Formula  Space group  Method  Remark  net spin moment [μB per atom]  experimental value
Al3IrNb2  P63/mmc, #194  DFT-r2SCAN  -  0.00  -
RhZrMgLi  F-43m, #216  DFT-r2SCAN  -  0.00  -
KZnAs  P213  r²SCAN+rVV10  -  0.00  -
GdMg7Rh2  P2/m  DFT-r2SCAN  -  0.00  -
Ru2NaRbO6  R3, #146  DFT-r2SCAN  -  0.00  -
ZnSr2TeO6  P21/c, #14  DFT-r2SCAN  -  0.00  -
ZrGeTe  P-3m1, #164  DFT-PBE  -  0.00  -
Mn5B2P  I4/mcm, #140  DFT-PBE  -  1.00  saturation moment per atom 0.6675 μB (polycrystal, 5 K, SQUID magnetometry)
Fe3CoB2  Cmmm  DFT-r2SCAN  -  1.38  -
IrMn3Lu2  P63/mmc, #194  DFT-r2SCAN  -  0.00  -
UTh2O6  P-3m1, #164  r²SCAN+U  the magnetic order is undecided  0.22  -
K2RuNbO6  Imma  DFT-PBEsol  -  0.00  -
Ni2TbSi2  I4/mmm, #139  DFT-PBE  4f moments left out  0.00  -
Ga2EuH8  P-1, #2  DFT-r2SCAN  -  0.64  -
Sr2BN2Cl  R-3m, #166  r²SCAN+rVV10  -  0.00  -
AuLiO2  C2/m, #12  r²SCAN+rVV10  -  0.00  -